Computed values

| Formula | Symmetry | System | Method | Computed smallest direct gap [eV] | experiment |
|---|---|---|---|---|---|
| Mo2SeS3 | Cm | sheet, 2 layers | HSE06 hybrid DFT | 2.240 | - |
| trigonal Cd<sub>2</sub>PI | P3m1, #156 | (11-20) slab, film 10.9 angstroms in thickness | PBE0@PBE | 2.431 | - |
| monoclinic GaCsSe<sub>3</sub> | P2<sub>1</sub>/c, #14 | (010) slab, film 6.4 angstroms in thickness | GGA-PBEsol | 2.097 | GaCsSe3 (P21/c): optical gap 2.17 eV (at an unstated temperature, by diffuse reflectance, on a powder) |
| Al3P2As | - | (100) film, about 8 Å thick ({110} on the underlying cubic axes) | HSE06 hybrid DFT | 2.366 | - |
| rhombohedral NaKI<sub>2</sub> | R-3m, #166 | (11-20) slab, film 9.4 angstroms in thickness | HSE06 hybrid DFT | 4.422 | - |
| rhombohedral ZrHgS<sub>3</sub> | R-3c, #167 | (11-20) slab, film 6.6 angstroms in thickness | WC | 0.747 | - |
| monoclinic HZO (HfZrO<sub>4</sub>) | P2<sub>1</sub>/c, #14 | - | revTPSS | 3.892 | - |
| orthorhombic silver selenide (Ag<sub>2</sub>Se) | Cmcm, #63 | (100) slab, film 4.6 angstroms in thickness | HSE06@PBE | 2.859 | bulk Ag2Se (P212121): band gap 0.07 eV (approximate) |
| trigonal AlInPSb | P3m1, #156 | (11-20) slab, film 6.4 angstroms in thickness | GGA-PBE | 0.681 | - |
| trigonal Li<sub>2</sub>NaH<sub>3</sub> | P-3m1, #164 | - | GGA-PBEsol | 3.632 | - |
| 6H-cadmium iodide | P3m1, #156 | 2D sheet, 4-layer stack | HSE06 hybrid DFT | 3.429 | CdI2 (P63mc): smallest direct gap 3.8 eV (at an unstated temperature, by optical reflectivity, on a single crystal) |
| Mg2HgZn2Te5 | R3m | (11-20) surface, 6.8 Å film | PBEsol+D3(BJ) | 1.895 | - |